First-principles data

* MgRh₂Y (P4/mmm): DFT (r2SCAN) real dielectric function ε1(633 nm) -6.7, imaginary part of the dielectric function at 633 nm 14
* Cl₆Cs₂CuNi (I4/mmm): r²SCAN+U+rVV10 n-type DOS effective mass 9.7 mₑ, effective density of states at the conduction band edge at room temperature 7.6e+20 cm^-3, energy distance to the next-lowest conduction band with the same spin orientation 1.17 eV, effective hole mass 0.91 mₑ, density of states effective mass of holes 3.0 mₑ, valence-band effective DOS at room temperature 1.3e+20 cm^-3
* Rb₂S₂SeZr (Cmcm): r²SCAN+rVV10 c-axis hole effective mass 0.59 mₑ, hole effective mass along the b axis 0.69 mₑ, mh* (∥ a) 12 mₑ
* AgAl₂Sc₂ (P4/mbm): DFT (r2SCAN) shear modulus 49.5 GPa, Young's modulus (Y) 124 GPa, Poisson's ratio ν 0.25, calculated density 4.26 g/cm3, bulk modulus (K) 83.8 GPa, universal anisotropy 0.69
* Y2SnTe (P4/mmm): r²SCAN+rVV10 density of states at the Fermi energy including spin-orbit interaction 0.22 per eV per atom
* CCe₂Si₂Tc₂ (C2/m): DFT (r2SCAN) ωp 1.82 eV, RMS Fermi velocity 1.80 ×10⁵ m/s, bulk resistivity × electron mean free path 31.9 ×10⁻¹⁶ Ω m², ωp,min 1.08 eV, largest intraband plasma frequency 2.49 eV, resistivity–mean free path product along the best axis 20.5 ×10⁻¹⁶ Ω m²
* Ta2FeCoIr2Zn2 (P-4m2): DFT (r2SCAN) computed band gap with SOC 0.00 eV
* Ba₂Bi₂Sr (P3̄m1): r²SCAN shifted to the HSE06 gap with spin–orbit coupling computed absorption onset relative to the band gap 0.33 eV, E_onset (direct absorption, α = 10/μm) 1.28 eV, optical absorption coefficient for vertical transitions at a wavelength of 589 nm 31 per μm, photovoltaic efficiency limit of a 0.5 μm film from direct optical transitions 8.2 %
* Cs₅F₂O₄Ru (Amm2): r²SCAN+rVV10 magnetization 0.039 T
* Mg₃O₆Os (R3̄): hybrid DFT (HSE06) computed band gap in one spin channel 2.97 eV
* AlGaMgS₄ (Imma): DFT (r2SCAN) electron effective mass along [100] 0.16 mₑ, c-axis electron effective mass 0.21 mₑ, conduction-band effective mass along b 0.27 mₑ
* Mo₃O₁₂Rb₂Th (C2/c): DFT (r2SCAN) volume per atom 16.5 Å3/atom; vs observed: volume = 16.41 Å³/atom (293 K, diffraction)